{"compound": "cubic ZnCdAl4O8", "space_group": "F-43m", "system": "neutral aluminum vacancy defect (Vac_Al), 28-atom cell", "method": "GGA-PBE", "remark": "doubtful", "net spin magnetisation per cell [μ_B]": 3.002}
{"compound": "orthorhombic W2CoPtP2", "space_group": "Pmn2_1", "method": "GGA-PBE", "a [angstrom]": 3.963, "unit cell dimension b [angstrom]": 5.823, "lattice constant c [angstrom]": 7.049, "D_calc [g/cc]": 13.96, "average nearest-neighbour interatomic distance [angstrom]": 2.258, "minimum nearest-neighbour distance [angstrom]": 2.170}
{"compound": "KFeCl3", "space_group": "Pnma", "system": "(001) surface, 21.3 Å film", "method": "GGA-PBEsol", "surface energy per unit area [J/m2]": 0.25}
{"compound": "rhombohedral Si7Ge", "space_group": "R3", "method": "GFN1-xTB (tight binding)", "V/N [Å³ per atom]": 20.5}
{"compound": "rhombohedral Rh2S3", "space_group": "R-3c", "system": "(0001) face, 10.6 Å film", "method": "HSEsol", "VBM depth below vacuum [eV]": 5.85}
{"compound": "tetragonal NiIn2", "space_group": "I4/mcm", "method": "RPBE", "remark": "doubtful", "electronic DOS in a window of about ±0.2 eV centered on the Fermi energy [states/eV per atom]": 0.461}
{"compound": "GaN", "system": "neutral antisite nitrogen on the gallium sublattice (N_Ga), 36-atom cell, Ga-rich", "method": "SevenNet-l3i5 (machine-learned potential)", "formation enthalpy [eV]": 7.75}
{"compound": "Nb2CSn MAX phase", "method": "GGA-PBE", "electronic DOS in a window of about ±0.4 eV centered on the Fermi energy [states/eV per atom]": 0.486}
{"compound": "trigonal Sn2PtS4Se2", "space_group": "P3m1", "system": "bismuth incorporated on the selenium sublattice (Bi_Se) (next to 3 Pt), 1 in 8", "method": "LDA", "remark": "doubtful: it includes the strain energy of another functional's geometry", "ΔE_sub [eV]": 0.77}
{"compound": "rhombohedral Y2O3", "space_group": "R-3c", "system": "(0001) face, 15.2 Å film", "method": "GGA-PBE", "average nearest-neighbour interatomic distance [angstrom]": 2.198, "z_max − z_min of the slab's atomic positions [angstrom]": 13.78, "minimum nearest-neighbour distance [angstrom]": 2.068}
{"compound": "trigonal Zn2SSe", "space_group": "P3m1", "system": "gallium incorporated on the zinc sublattice (Ga_Zn) (next to 3 S and 1 Se), 1 in 18", "method": "r²SCAN", "net spin magnetisation per cell [μ_B]": 0.926, "maximum site-projected spin moment [μ_B]": 0.219}
{"compound": "trigonal Ga2PSb", "space_group": "P3m1", "method": "GGA-PBE", "V/N [Å³ per atom]": 25.3}
{"compound": "β-cristobalite SiO2", "space_group": "I-42d", "system": "neutral oxygen vacancy defect (Vac_O), 24-atom cell", "method": "r²SCAN", "average nearest-neighbor outward relaxation at the defect site [angstrom]": -0.316, "max. displacement of host atoms [angstrom]": 0.685}
{"compound": "rhombohedral Ca2N", "space_group": "R-3m", "system": "(11-20) face, 7.1 Å film", "method": "CHGNet 0.3.0 (machine-learned potential)", "surface energy per unit area [J/m2]": 0.48}
{"compound": "orthorhombic MgZnHgTe3", "space_group": "Imm2", "system": "(100) face, 8.9 Å film", "method": "GGA-PBEsol", "electron affinity [eV]": 3.92}
{"compound": "rhombohedral Fe2CoNi3O8", "space_group": "R-3m", "method": "rSCAN", "remark": "doubtful", "electronic DOS in a window of about ±0.4 eV centered on the Fermi energy [states/eV per atom]": 0.345, "spin polarization near E_F [%]": 69.78}
{"compound": "ZrMoN2", "space_group": "P-6m2", "method": "GGA-PBE", "remark": "doubtful: it includes the strain energy of another functional's geometry", "formation energy per atom [eV per atom]": -0.91}
{"compound": "monoclinic MgV2O6", "space_group": "C2/m", "system": "nitrogen incorporated on the oxygen sublattice (N_O) (3-fold site), 16.7% N", "method": "GGA-PBEsol", "net spin magnetisation per cell [μ_B]": 1, "maximum site-projected spin moment [μ_B]": 0.535}
{"compound": "cubic BAs", "space_group": "F-43m", "experiment": "volume = 13.63 Å³/atom (diffraction)", "method": "GGA-PBE", "V/N [Å³ per atom]": 14.0}
{"compound": "Ta2NbWCo12", "space_group": "I4/mmm", "method": "GGA-PBEsol", "formation energy per atom [eV per atom]": -0.22}
{"compound": "rhombohedral Hf3SSe5", "space_group": "R3", "system": "freestanding sheet, 1 layer", "method": "rev-vdW-DF2", "formation energy per atom [eV per atom]": -1.33}
{"compound": "rhombohedral Al2NP", "space_group": "R-3m", "system": "(10-10) face, 3.6 Å film", "method": "GGA-PBEsol", "electronic DOS in a window of about ±0.2 eV centered on the Fermi energy [states/eV per atom]": 0.326}
{"compound": "W2MoNbS8", "space_group": "P-6m2", "system": "Fe substituting for W, 1 in 6", "method": "PET-OMat-S (machine-learned potential)", "remark": "doubtful: it includes the strain energy of another functional's geometry", "ΔE_sub [eV]": 2.38}
{"compound": "monoclinic Hf2Se3S", "space_group": "Cm", "system": "freestanding sheet, 1 layer", "method": "PBE+D3(BJ)", "cleaving energy [J/m2]": 0.41}